Calculated properties

With PBE+D3(BJ), we obtain for a 2D slab of TaMoS4 [No. 59] (1-layer slab) an E_vac − EF of 5.89 eV. With LDA, we obtain for the (100) surface of NiCuAl [I4mm] (5.8 Å film) an E_vac − EF of 4.58 eV. With HSE06, we obtain for a 2D slab of 1T-CrTe2 (3-layer) (remark: doubtful: this k-mesh is coarse for a metal) an E_vac − EF of 5.71 eV. Calculations on a 2D slab of WMoO6 [No. 38] (2-layer) with revPBE (remark: doubtful) yield an E_vac − EF of 7.79 eV. Calculations on a sheet of TiPtSe3Te [Cm] (2 layers) with rev-vdW-DF2 (remark: doubtful) yield an E_vac − EF of 4.64 eV. Calculations on the (11-20) surface of SnGeTe2 [C2/m] (6.5 Å film) with PBEsol (remark: doubtful: the cells may differ in a second way, such as a distortion that only some of them made, so their differences needn't come from the stated change) yield an E_vac − EF of 4.52 eV. Calculations on the (111) surface of α′-Ag3In [Pm-3m] (7.3 Å film) with PW91 yield an E_vac − EF of 4.35 eV. With PBE, we obtain for alpha-WSi2(110) (6.9 Å thick layer) an E_vac − EF of 4.34 eV. When WSi2 (I4/mmm) is measured, the work function is 4.7 eV (300 K). With PBE+D3(BJ), we obtain for a 2D slab of Hf2ZrSe3Te3 [No. 8] (1-layer slab) an E_vac − EF of 4.87 eV. Calculations on a film, in (10-10) orientation, of NbMo2 (approximately 12 Å thick, {211} in cubic notation, with rhenium replacing the outermost molybdenum) with PBEsol yield an E_vac − EF of 4.53 eV. With LDA, we obtain for a 2D slab of TiSeTe [No. 156] (1-layer slab) (remark: doubtful) an E_vac − EF of 5.06 eV. With PBE, we obtain for W2Mo3(100) [No. 12] (6.5 Å thick layer) an E_vac − EF of 4.12 eV. With PBEsol, we obtain for the (001) surface of rock-salt TiC [Fm-3m] (13.0 Å film) an E_vac − EF of 4.63 eV. Measurements on it find a work function of 3.8 eV ((001) face, experiment quoted from Oshima et al.). Calculations on 2H-Ag(11-20) (5.9 Å thick layer) with PBE yield an E_vac − EF of 4.18 eV. As measured, Ag (Fm-3m) has a work function of 4.26 eV (pure bulk). Calculations on Ru2PAs(010) [No. 26] (19.4 Å thick layer) with vdW-DF-cx yield an E_vac − EF of 3.99 eV. With PBEsol, we obtain for Cr2VAs2I2(001) [No. 12] (12.2 Å thick layer) an E_vac − EF of 4.00 eV. Calculations on Mn2CdSi(110) [No. 123] (7.7 Å thick layer) with PBEsol yield an E_vac − EF of 4.50 eV. With r²SCAN+rVV10, we obtain for Pd3B(001) [No. 62] (12.1 Å thick layer) an E_vac − EF of 4.99 eV. With LDA, we obtain for a bismuth atom occupying a tin lattice site (Bi_{Sn}) in a sheet of TiSnS2Se2 (x_Bi = 25%) an E_vac − EF of 6.17 eV. With r2SCAN, we obtain for a 2D slab of 1T-TiSe2 [No. 164] (3-layer) an E_vac − EF of 5.50 eV. With RPBE, we obtain for a film, in (110) orientation, of Li (t ≈ 10 Å, outermost Li atoms replaced with Pb) an E_vac − EF of 4.21 eV. With PBE+D4, we obtain for InGaSb2(010) [No. 8] (5.7 Å thick layer) an E_vac − EF of 4.37 eV. With PBE, we obtain for the (0001) surface of beta-Sn3N4 [P63/m] (8.7 Å film) an E_vac − EF of 5.72 eV. With PBE, we obtain for TaVP2(100) [No. 44] (8.0 Å thick layer) an E_vac − EF of 4.70 eV.